{"formula": "bare (0001) β-Si3N4", "case": "C atom (in C2H5; bonded to 3 H and C) of reacted ZnEt2 (split into C2H5Zn (on N and Si) and C2H5 (on Si)), coverage 0.67 per nm²", "xc": "HSE06 ΔSCF on r2SCAN+rVV10 geometries", "remark": "not checked against measurements; the surface is metastable, as it has a lower form; other products may be lower", "core-level C 1s binding-energy shift (relative to C bonded to 3 H and C in gaseous ZnEt2) [eV]": -0.58}
{"formula": "wurtzite Al0.75Sc0.25N with Zn on 12.5% of the cation sites and compensating vacancies on 4.17% of the N sites", "case": "stress-free, one quasi-random Al30Sc12Zn6N46 cell", "xc": "r2SCAN", "remark": "the same calculation in r2SCAN+rVV10 missed its lab check", "electromechanical coupling kt² [%]": 16.3}
{"formula": "Cu", "sg": "Fm-3m", "case": "adsorbed atomic Se on the (111) surface, unreconstructed, with the A step (close-packed, with a square microfacet), on the vicinal (557) surface with terraces 12.4 Å wide, one Se per 7.6 Å of step, with Se in the terrace's middle, in an hcp hollow, bonded to 3 Cu of the terrace", "xc": "PBEsol", "remark": "not checked against measurements", "energy relative to its best terrace site [eV]": 0.10}
{"formula": "full-Heusler GaNi2Zr", "xc": "r2SCAN", "remark": "the lattice has imaginary phonons at 295 K in one or more functionals", "lattice constant a [Å]": 6.062, "measured": "a = 6.098 Å (cubic L2_1 Heusler, powder X-ray diffraction)"}
{"formula": "gas-phase reaction AlCl2(NEt2) → AlCl(NEt2) + Cl", "xc": "ωB97M(2)//PBE0-D3(BJ)", "remark": "not checked against measurements", "bond dissociation enthalpy at 298 K [kJ/mol]": 495.3}
{"formula": "tantalum disilicide", "sg": "P6222, no. 180", "case": "vacancy-assisted Ag migration, on Si's site, paired with a vacancy of Si, rich limits set by the pure elements or spontaneous vacancies, ignoring other compounds", "xc": "RPBE on r2SCAN geometries", "remark": "the same calculation in r2SCAN missed its lab check; diffusion in real samples may be far faster", "activation energy of diffusion with equilibrium vacancies (Ta-rich) [eV]": 1.96, "activation energy of diffusion with equilibrium vacancies (Si-rich) [eV]": 2.63}
{"formula": "MoF6* → MoF5* + F* on Mo(110) precovered with 5.3 H/nm²", "case": "1.12 nm² cell", "xc": "rev-vdW-DF2", "remark": "this method missed its lab check on clean surfaces' barriers; DFT didn't follow the whole path; the saddle is mainly another motion than the bond's breaking; further bonds break past the saddle", "activation barrier from the adsorbed reactant [eV]": 0.37}
{"formula": "InP", "sg": "F-43m", "case": "under a constant hydrostatic pressure of 4 GPa, in shear on (111) along [11-2], other stresses relaxed, stress and strain counted from the hydrostatic state", "xc": "r2SCAN", "strain normal to the plane (at 1.4% shear strain) [%]": 0.0, "strain normal to the plane (at 3.5% shear strain) [%]": 0.0, "strain normal to the plane (at 7% shear strain) [%]": 0.0, "strain normal to the plane (at 10.5% shear strain) [%]": 0.0, "strain normal to the plane (at 14% shear strain) [%]": -0.1, "strain normal to the plane (at 17.5% shear strain) [%]": -0.3}
{"formula": "niobium", "sg": "Im-3m, no. 229", "case": "Pd_Nb", "xc": "PBEsol", "remark": "this method missed its lab check", "relaxation volume [Å³]": -3.8}
{"formula": "amorphous phase of In-Ga-Zn-O with 2:2:1 cation stoichiometry", "case": "O atom (bonded to 1 In, 2 Ga and 1 Zn; 2.66 Å from the defect) at interstitial H (charge +1; as a hydroxyl; nearest metals Ga at 2.4 Å, In at 2.5 Å, Ga at 2.7 Å, Ga at 2.8 Å and In at 3.2 Å)", "xc": "r2SCAN", "remark": "not checked against measurements; a learned potential made the glass; without the cell's charged background, about 0.2 eV higher per unit of positive charge; with the core hole its sign may differ", "initial-state O 1s binding-energy shift (relative to its element's mean in the defect-free film) [eV]": 0.15, "initial-state O 1s binding-energy shift (relative to the same atom without the defect) [eV]": -0.13}
{"formula": "polar o-ZrO2 with 3.12% of the cations replaced by Be and 1.56% of the O sites left vacant as compensation", "case": "stress-free, one quasi-random Zr31BeO63 cell, single domain, axis 1 the long one and 3 along the polarization as counted from fluorite", "xc": "HSE06", "remark": "not checked against measurements; uncertain, as one strain is very soft", "piezoelectric constant d33 [pm/V]": -5.6, "piezoelectric constant d31 [pm/V]": -1.3, "piezoelectric constant d32 [pm/V]": -5.5, "piezoelectric constant d15 [pm/V]": 3.4, "piezoelectric constant d24 [pm/V]": 9.4}
{"formula": "single O atom adsorbed on free-standing puckered GeS monolayer", "xc": "dielectric-dependent range-separated hybrid r2SCAN", "remark": "a charge is only barely stable", "most stable charge with Fermi level in mid gap [e]": 0.00, "highest stable charge [e]": 2, "lowest stable charge [e]": -2}
{"formula": "bare W(110)", "case": "reaction ZrCl4 → ZrCl3* + Cl* at a full inhibitor layer of (dimethylamino)trimethylsilane (bound by SiMe3(NMe2) → SiC5H14N* + ½ H2; 2.0 per nm²), less one molecule per cell,, 1.48 nm² cell", "xc": "r2SCAN+rVV10", "reacting Zr-Cl distance at the transition state [Å]": 3.20, "reacting Cl-W distance at the transition state [Å]": 2.51}
{"formula": "rhodium silicide", "sg": "Pnma, no. 62", "case": "O trapped at a vacancy of Si, O next to 2 Si and 1 Rh", "xc": "r2SCAN+rVV10 on rescaled r2SCAN geometries", "remark": "not checked against measurements", "binding energy of interstitial O to the vacancy (positive if they attract, without zero-point energy) [eV]": 1.83, "binding energy of interstitial O to the vacancy (positive if they attract, with zero-point energy from r2SCAN) [eV]": 1.84}
{"formula": "a Ga dangling bond (backed by three N) with added H near the interface of SiO2 on the polar faces of Al0.25Ga0.75N", "case": "0.5 Å into the Al0.25Ga0.75N from interface 1, the metal face, (0001), of Al0.25Ga0.75N against SiO2", "xc": "TASK", "remark": "one site in one model; one charge is only metastable; a lower structure may be missing; a nearby site is lower; a lower state of another sort isn't counted; the same calculation in HSE06 missed its lab check", "transition level above valence band of Al0.25Ga0.75N (+1/0) [eV]": -0.10}
{"formula": "amorphous phase of In-Ga-Zn-O with 1:2:1 cation stoichiometry", "case": "Zn atom (bonded to 4 O; 3.39 Å from the defect) at an O vacancy (charge 0; the missing O was bonded to 3 Ga; nearest metals Ga at 1.5 Å, Ga at 1.7 Å, Ga at 2.6 Å, Ga at 3.4 Å and Zn at 3.4 Å)", "xc": "r2SCAN", "remark": "not checked against measurements; a learned potential made the glass; with the core hole its sign may differ", "initial-state Zn 1s binding-energy shift (relative to its element's mean in the defect-free film) [eV]": 0.01, "initial-state Zn 1s binding-energy shift (relative to the same atom without the defect) [eV]": -0.07}